Computed values

GFN1-xTB (tight binding) gives orthorhombic W3MoSe8 (space group Pmm2, No. 25) a volume of 19.0 Å³ per atom.

r2SCAN meta-GGA gives rhombohedral Ni4GeSi3 (space group R3, No. 146) ((0001) biaxial strain, ε = +1%) a volume of 11.6 Å³ per atom.

DFT-LDA predicts that L12 Ni3Al has a volume of 10.6 Å³ per atom.

PET-OMat-S (machine-learned potential) gives hexagonal LiHg3 (space group P63/mmc, No. 194) ((0001) biaxial strain, ε = +2.4%) a volume of 23.1 Å³ per atom.

DFT (PBE) predicts that Hf3ZrN2 (space group Amm2) (-1% biaxial strain in the (001) plane) has a volume of 15.5 Å³ per atom.

DFT (PBEsol) predicts that monoclinic WMoO6 (space group P21, No. 4) has a volume of 13.9 Å³ per atom.

r2SCAN meta-GGA gives TaAl (space group R-3m) a volume of 17.2 Å³ per atom.

PET-MAD-S 1.6+D3(BJ) (machine-learned potential) gives trigonal ZrSnS3Se (space group P3m1, No. 156) ((0001) biaxial strain, ε = +1.5%) a volume of 24.2 Å³ per atom.

DFT-LDA predicts that Pt2CoNiSi4 (space group Pm) (at 12 GPa) has a volume of 12.4 Å³ per atom.

PET-MAD-S 1.6 (machine-learned potential) predicts that B11 TiAg (space group P4/nmm) (+0.75% uniaxial strain along [100]) has a volume of 17.3 Å³ per atom. Experiment gives unstrained TiAg (P4/mmm) a volume of 17.17 Å³/atom (diffraction).

DFT-LDA predicts that orthorhombic KYIn2Sb2 (space group Pmm2, No. 25) (3 GPa) has a volume of 25.5 Å³ per atom.

AM05 predicts that tetragonal KCdSb (space group P4/nmm, No. 129) (uniaxially strained by +0.75% along [110]) has a volume of 31.8 Å³ per atom.